Simulation summary

| Formula | Space group | System | Functional | Remark | Result | experimental value |
|---|---|---|---|---|---|---|
| MgCdZnO3 | P-3m1 | - | r²SCAN+D4 | - | lowest ω_opt(Γ) (< 0 if imaginary) 61.02 cm^-1; direction-averaged optical dielectric constant 4.423; zero-frequency electronic refractive index (directional average) 2.103 | - |
| antiperovskite Mn3SnN | - | - | r2SCAN | - | cell volume per atom 13.8 Å³/atom | - |
| MnBeZn2O4 | No. 121 | uniaxially strained by -0.8% along [110] | HSE06 | - | cell volume per atom 10.6 Å³/atom | - |
| CsPbSe3 | No. 2 | - | r2SCAN | without LO-TO splitting | maximum zone-center phonon frequency (no LO-TO splitting) 247 cm^-1 | - |
| In3Ga4PAs6 | No. 8 | - | PBEsol | - | compression modulus 64 GPa | - |
| Ca2CuPt3 | No. 166 | - | HSE06 | - | calculated band gap 0.00 eV | - |
| tetragonal AgGaS2 | - | uniaxially strained by -0.75% along [001] | WC | without LO-TO splitting | maximum zone-center phonon frequency (no LO-TO splitting) 356 cm^-1 | unstrained AgGaS2 (I-42d): highest zone-centre phonon 368.3 cm⁻¹ (E(TO) mode) |
| ScMo5 | No. 12 | (001) in-plane biaxial strain of -1.5% | SevenNet-0 (machine-learned potential) | without LO-TO splitting | maximum zone-center phonon frequency (no LO-TO splitting) 233 cm^-1 | - |